At the r²SCAN level, Ti substituting for Ga in wurtzite GaN [P63mc] (1 in 24) (remark: doubtful: the k-mesh, or the interpolation on it, may be too coarse) shows a net spin moment of the cell of 0.926 μB and a largest spin moment on one atom of 0.649 μB.
According to GAM, the Sc3CoIn (10-10) surface [P63/mmc] (17.7-Å-thick slab) has a work function of 3.23 eV.
According to HSE03, the Sc2CrC2 (001) surface [C2/m] (11.0-Å-thick slab) has a calculated band gap of 0.00 eV.
At the DFT-LDA level, a slab model of the (100) surface of WCo2Ni (~9 Å thick ({110} of the parent tetragonal lattice), outermost Co replaced by Fe) shows a net moment of 0.46 μB per atom.
According to r2SCAN+rVV10, Bi substituting for Pd in PdSiS3 [C2/m] (1 in 6) (remark: doubtful) has a calculated widest gap near the Fermi level of 0.797 eV and a calculated gap between filled and empty levels of 0.153 eV.
At the SCAN+rVV10 level, the ordered Ba0.75Sr0.25 (100) surface [C2/m] (15.3-Å-thick slab) shows a work function of 2.39 eV.
At the HSE level, the Ba2PtPd (010) surface [P21/m] (6.9-Å-thick slab) (remark: doubtful: it includes the strain energy of another functional's geometry) shows a surface energy of 0.54 J/m².
According to r2SCAN+SOC, Ti substituting for Au in A15 V3Au [Pm-3n] (1 in 8) has a substitution energy of -0.01 eV.
At the r²SCAN level, ScVPd14 [P4/mmm] shows a lattice constant a of 5.521 Å and a lattice constant c of 7.877 Å.
According to GGA-PBEsol, the NiSnSb2 (11-20) surface [P3m1] (8.2-Å-thick slab) has a mean distance to the nearest neighbour of 2.539 Å, a distance between the film's outermost nuclei of 6.202 Å and a shortest distance between two atoms of 2.418 Å.
At the HSE level, L12 CoPt3 shows a net moment of 0.82 μB per atom. In experiments on it, the saturation moment per atom is 0.7 μB.
According to vdW-DF, Tl4ZrSe4 [C2/m] has a hole mass (harmonic mean over directions) of 0.383 m_e.